First-principles data

Compound & Space group & System & Method & Remark & Calculated band gap E$_{g}$ [eV] & lab value \\
\hline
RbKTl$_{2}$Br$_{2}$Cl$_{2}$ & P2/m & - & r2SCAN0 & - & 5.18 & - \\
Cs$_{2}$PdH$_{4}$ & P4$_{2}$/mnm & +3.6% uniaxial strain along [001], other dimensions held & B3PW91 & - & 4.57 & - \\
GeS2 & I-42d & - & DD-r2SCANH & - & 4.10 & GeS2 (phase not stated): band gap = 3.4 eV \\
Ti$_{3}$W$_{2}$Ru & P4/mmm & - & SOGGA11 & - & 0.00 & - \\
SrPb$_{2}$O$_{2}$I$_{2}$ & C2/m & +1% biaxial strain in the (001) plane & hybrid DFT (HSE06) & - & 3.29 & - \\
InAlMo$_{2}$O$_{8}$ & P$\bar{3}$m1 & - & DFT (r2SCAN) & - & 3.38 & - \\
Zr6InGa2N3 & C2/m & - & hybrid DFT (HSE06) & - & 0.00 & - \\
Pd$_{3}$PtAg$_{2}$S$_{6}$ & P$\bar{3}$m1 & at 4 GPa & DFT (r2SCAN) & - & 0.57 & - \\
HfWTi2C4 & R3m & on the lattice of TaWTi2C4 & hybrid DFT (HSE06) & - & 0.00 & - \\
Pd$_{5}$InP & P4/mmm & on the lattice of Ni5InP & hybrid DFT (HSE06) & - & 0.00 & - \\
BaCu$_{2}$SiSe$_{2}$Te$_{2}$ & C2 & - & hybrid DFT (HSE06) & - & 1.86 & - \\
RhIn$_{6}$ & P4/mmm & on the lattice of NiIn6 & hybrid DFT (HSE06) & - & 0.00 & - \\
InAlGa2As4 & Cm & - & optB88-vdW & doubtful: the gap is so narrow that the bands may be crossed or inverted & 0.05 & - \\
HF & Cmc21 & at 1 GPa & r2SCAN+D3(BJ) & - & 8.91 & - \\
CdMg$_{2}$S$_{2}$Se & R3m & at 8 GPa & GW (G₀W₀@r2SCAN) & - & 3.29 & - \\
Sn$_{3}$S$_{4}$Se$_{2}$ & C2/m & -4.5% uniaxial strain along [010] & HSE06+D3(BJ) & - & 1.07 & - \\
Sn$_{3}$Se$_{3}$S$_{2}$Te & P1 & - & hybrid DFT (HSE06) & - & 1.10 & - \\
FrTl$_{2}$NbS$_{4}$ & I$\bar{4}$2m & +1.6% uniaxial strain along [110] & hybrid DFT (HSE06) & - & 3.32 & - \\
Ti$_{4}$MoAl$_{3}$ & I4/mmm & - & HISS & - & 0.00 & - \\
CdSnO$_{3}$ & Cmcm & - & HISS & - & 3.66 & CdSnO3 (perovskite): band gap = 3.0 eV \\
Cs2SrF4 & I4/mmm & -1% biaxial strain in the (001) plane & PBEsol+D3(BJ) & - & 5.99 & - \\
MgZnTe2 & Pmn21 & - & HISS & - & 3.03 & - \\
SnSi$_{7}$ & Pm & on the lattice of GeSi7 & hybrid DFT (HSE06) & - & 0.30 & - \\
La$_{2}$RhGa & P4/mmm & - & PBEsol+SOC & - & 0.00 & - \\
Mg$_{2}$ZnS$_{3}$ & P$\bar{3}$m1 & on the lattice of Mg2ZnSe3 & DFT-PBEsol & - & 1.32 & - \\
InGa$_{3}$Al$_{2}$P$_{6}$ & Pmm2 & - & DFT (r2SCAN) & - & 1.67 & - \\
BeTlAlSe4 & I-4 & - & DD-r2SCANH & - & 1.85 & - \\
InGa3P3As & R3m & -1.5% biaxial strain in the (0001) plane & GW (G₀W₀@HSE06) & - & 1.47 & - \\
LaBN$_{2}$ & R$\bar{3}$m & -2.25% biaxial strain in the (10-10) plane & hybrid DFT (HSE06) & - & 3.59 & - \\
ScVO$_{4}$ & P2/c & - & r2SCAN+rVV10 & - & 2.31 & ScVO4 (I41/amd): optical gap = 3.49 eV (77 K, lowest band of the luminescence excitation spectrum) \\
Cs$_{2}$RbMg$_{3}$H$_{9}$ & R$\bar{3}$m & - & vdW-DF2 & - & 3.10 & - \\
Mg$_{3}$HgS$_{4}$ & P$\bar{4}$3m & at 3 GPa & DD-RSH-CAM & - & 3.74 & - \\